Cd2Zn2S3Se (space group Cm) was studied in RPBE (remark: doubtful: it includes the strain energy of another functional's geometry), where its formation enthalpy equals -0.64 eV/atom.
Within PET-OMat-S (machine-learned potential), CdCr$_{2}$S$_{4}$ thiospinel is found to have a volume per atom of 19.6 Å³/atom. In the lab, it shows a volume of 19.05 Å³/atom (diffraction).
BiRuO$_{3}$ (space group R3c, rhombohedral) (+2.4% uniaxial strain along [0001]) was studied in MACE-MPA-0 (machine-learned potential), where its volume per atom equals 12.9 Å³/atom.
Within rev-vdW-DF2, CuGaO$_{2}$ (space group Cmc2$_{1}$, orthorhombic) (-1.5% biaxial strain in the (001) plane) is found to have a first-shell O bond distance (max.) of 2.149 Å and a relative change in the (001) interplanar spacing of 2.211 %.
Within DFT-PBE, Cd$_{2}$ZnTe$_{3}$ (space group I$\bar{4}$m2, tetragonal) (-2% biaxial strain in the (001) plane) is found to have a calculated bandgap of 0.70 eV.
GaSb (space group Pa$\bar{3}$, cubic) (at 2 GPa) was studied in PET-OMAD-S (machine-learned potential), where its enthalpy difference with respect to the R$\bar{3}$m structure equals -146.2 meV atom⁻¹.
Ta$_{2}$O$_{5}$ (space group Cm, monoclinic) (+0.8% uniaxial strain along [001]) was studied in DFT-PBE, where its conduction-band effective mass equals 2.28 mₑ.
TiO$_{2}$ (space group P3$_{1}$21, trigonal) (+0.5% uniaxial strain along [11-20]) was studied in rigid-ion Morse (force field), where its volume per atom equals 19.2 Å³/atom. Experimentally, unstrained TiO2 (P42/mnm) has a volume of 10.39 Å³/atom (diffraction).
Within PET-MAD-S 1.6 (machine-learned potential), a sheet of SbVC2 is found to have a lowest zone-center optical phonon frequency (negative if imaginary) of 100.4 cm^-1.
Within PET-OMAD-S (machine-learned potential), WCu (space group P4/mmm, tetragonal) (-2% biaxial strain in the (001) plane) is found to have a volume per atom of 13.4 Å³/atom.
Nb$_{2}$CSi (space group R$\bar{3}$m, rhombohedral) (at 10 GPa) was studied in DFT-r2SCAN, where its volume per atom equals 13.5 Å³/atom.
Within DFT-r2SCAN, FeNbO$_{4}$ (space group Cmmm, orthorhombic) (remark: not the ground state) is found to have a magnetization M of 0.83 Bohr magnetons per atom.
ScCsTl2F6 (space group I4/m) (at 2 GPa) was studied in DFT-r2SCAN, where its calculated bandgap equals 4.40 eV.
HfTa2NbC4 (space group R3m) was studied in PET-MAD-S 1.6 (machine-learned potential), where its G$_{VRH}$ equals 154.4 GPa, its isotropic Young's modulus in the Voigt–Reuss–Hill (VRH) scheme equals 384.3 GPa, its elastic modulus C$_{11}$ equals 453.1 GPa, its elastic modulus C$_{12}$ equals 132.3 GPa, its elastic modulus C$_{13}$ equals 174.4 GPa and its elastic modulus C$_{33}$ equals 385.3 GPa.
Within DFT-r2SCAN, BAlAs2 (space group P-3m1) is found to have a density of 5.099 g/cc, a mean nearest-neighbour (NN) spacing of 2.423 Å, a lattice parameter along the a axis of 3.429 Å, a cell length c of 6.000 Å and a mean bond length between the B site and its 6 nearest neighbours of 2.357 Å.
Within DFT-PBEsol, γ-TiAl (remark: without LO-TO splitting) is found to have a highest Γ-point phonon frequency of 312 cm^-1.